| Crystal | Case | Functional | κ_lat (a axis) [W/(m K)] | Phonon thermal conductivity along b [W/(m K)] | Phonon thermal conductivity parallel to c [W/(m K)] | measured |
|---|---|---|---|---|---|---|
| stannite-type Cu2ZnSnS4 | at 300 K | r2SCAN | 10 | 10 | 9.4 | thermal conductivity = 3 W/(m K) (300 K, measured total conductivity of a poor electrical conductor) |